Simulation summary

Calculations on ZnIn2SiAs4 in I-42m with hybrid DFT (HSE06) yield a calculated minimum direct energy gap of 1.17 eV and a calculated SOC-corrected band gap of 1.06 eV. Calculations on Mg7SiN6 in Ibam with hybrid DFT (HSE06) yield a calculated minimum direct energy gap of 2.97 eV. With hybrid DFT (HSE06), we obtain for Ba3SrNb2O9 in P63/mmc a calculated minimum direct energy gap of 4.96 eV. Calculations on K3CuS2 in R-3c with hybrid DFT (HSE06) yield a calculated minimum direct energy gap of 3.36 eV, a density of 2.19 g cm⁻³ and an energy relative to competing phases of -21 meV per atom. Calculations on In4SbP3 in Amm2 with hybrid DFT (HSE06) yield a calculated minimum direct energy gap of 0.30 eV and a calculated SOC-corrected band gap of 0.21 eV. Calculations on α-NaFeO2-type SrHfN2 in R-3m (no spin) with DFT (r2SCAN) yield a calculated minimum direct energy gap of 1.23 eV. With hybrid DFT (HSE06), we obtain for Ca5P8 in C2/m a calculated minimum direct energy gap of 1.91 eV. With hybrid DFT (HSE06), we obtain for La2ZnO4 in Pnma a calculated minimum direct energy gap of 4.40 eV and a calculated SOC-corrected band gap of 4.36 eV. Calculations on Bi2TeS2 in R3m with hybrid DFT (HSE06) yield a calculated minimum direct energy gap of 1.15 eV and a calculated SOC-corrected band gap of 0.31 eV. In the lab, TlBiS2 (R-3m) shows a band gap of 0.4 eV. With hybrid DFT (HSE06), we obtain for thallium bismuth disulfide in R-3m a calculated minimum direct energy gap of 0.98 eV, a density of 7.25 g cm⁻³ and an energy relative to competing phases of -16 meV per atom. Calculations on Mg2SnSiN4 in I-42m with hybrid DFT (HSE06) yield a calculated minimum direct energy gap of 3.18 eV and a calculated SOC-corrected band gap of 2.67 eV. Calculations on lanarkite-type lead oxymolybdate with hybrid DFT (HSE06) yield a calculated minimum direct energy gap of 3.99 eV. When BaMoO4 (I41/a) is measured, the optical gap is 4.43 eV (at an unstated temperature, by optical absorption, on a single crystal), the optical gap is 4.5 eV (scheelite, powder, ball-milled 5 h at 500 rpm, crystallite size 24 nm, UV-Vis absorption) and the density is 4.975 g/cm³ (scheelite). Calculations on scheelite-type barium molybdate(VI) in I41/a with hybrid DFT (HSE06) yield a calculated minimum direct energy gap of 5.73 eV, a calculated SOC-corrected band gap of 5.72 eV, a density of 4.88 g cm⁻³ and an energy relative to competing phases of -145 meV per atom. With hybrid DFT (HSE06), we obtain for RhSb2 in P21/c a calculated minimum direct energy gap of 0.27 eV and a calculated SOC-corrected band gap of 0.15 eV. With hybrid DFT (HSE06), we obtain for Cu2CdGeTe2Se2 in C2 a calculated minimum direct energy gap of 0.74 eV and a calculated SOC-corrected band gap of 0.61 eV. With hybrid DFT (HSE06), we obtain for BaSrHfZrO6 in F-43m a calculated minimum direct energy gap of 5.00 eV. Calculations on Ba5SrO6 in C2/m with hybrid DFT (HSE06) yield a calculated minimum direct energy gap of 3.48 eV and a calculated SOC-corrected band gap of 3.44 eV. Calculations on double perovskite Ba2MgWO6 in Fm-3m with r²SCAN+rVV10 yield a calculated minimum direct energy gap of 3.37 eV. In the lab, MgSnN2 (alloy, Fm-3m) shows a band gap of 2.3 eV. Calculations on MgSnN2 in Pna21 with r²SCANh yield a calculated minimum direct energy gap of 2.26 eV, a calculated SOC-corrected band gap of 2.26 eV, a density of 5.14 g cm⁻³ and an energy relative to competing phases of -103 meV per atom. Calculations on Rb3Na(O2)4 in I-42m with hybrid DFT (HSE06) yield a calculated minimum direct energy gap of 2.58 eV. Calculations on K3SnSe3 in P21/c with hybrid DFT (HSE06) yield a calculated minimum direct energy gap of 2.54 eV and a calculated SOC-corrected band gap of 2.51 eV. When CaO (NaCl type, Fm-3m) is measured, the smallest direct gap is 6.88 eV (single crystal, 2 K, direct gap at X point). Calculations on rock salt burnt lime in Fm-3m (no spin) with r²SCAN+U+rVV10 yield a calculated minimum direct energy gap of 4.53 eV. With r²SCAN+U, we obtain for BaCaV2O7 in P21/c a calculated minimum direct energy gap of 3.95 eV. With hybrid DFT (HSE06), we obtain for K2ZrTe3 in P21/m a calculated minimum direct energy gap of 1.26 eV and a calculated SOC-corrected band gap of 1.07 eV. With HSEsol, we obtain for CdAlSbTe in R3m a calculated minimum direct energy gap of 1.81 eV, a calculated SOC-corrected band gap of 1.54 eV, a density of 5.20 g cm⁻³ and an energy relative to competing phases of 15 meV per atom. With hybrid DFT (HSE06), we obtain for half-Heusler YAuSn a calculated minimum direct energy gap of 1.45 eV and a calculated SOC-corrected band gap of 0.00 eV. With hybrid DFT (HSE06), we obtain for silver metatitanate in C2/m a calculated minimum direct energy gap of 2.43 eV, a calculated SOC-corrected band gap of 2.41 eV, a density of 6.48 g cm⁻³ and an energy relative to competing phases of 23 meV per atom. Calculations on NaZn2GaSe4 in I-42m with hybrid DFT (HSE06) yield a calculated minimum direct energy gap of 2.43 eV. With hybrid DFT (HSE06), we obtain for Cu3NbTe2S2 in Cmm2 a calculated minimum direct energy gap of 2.20 eV and a calculated SOC-corrected band gap of 1.63 eV. As measured, CuSbSe2 (Pnma) has an optical gap of 1.05 eV (orthorhombic, single crystal, solvothermally grown). With hybrid DFT (HSE06), we obtain for příbramite (copper antimony diselenide) a calculated minimum direct energy gap of 1.29 eV and a calculated SOC-corrected band gap of 1.18 eV. Calculations on Ca3MoO6 in R3 with hybrid DFT (HSE06) yield a calculated minimum direct energy gap of 4.17 eV and a calculated SOC-corrected band gap of 4.11 eV. With hybrid DFT (HSE06), we obtain for Ag2ZnGeTe4 in I-4 a calculated minimum direct energy gap of 0.86 eV and a calculated SOC-corrected band gap of 0.63 eV.